[PBE+D3] zincospiroffite (Zn2Te3O8): average volume per atom = 15 Å^3/atom; vs lab value: volume 14.82 Å³/atom (diffraction)
[r²SCAN+D4] CsCl-type GdRh: average volume per atom = 20 Å^3/atom; vs lab value: volume 20.27 Å³/atom (diffraction)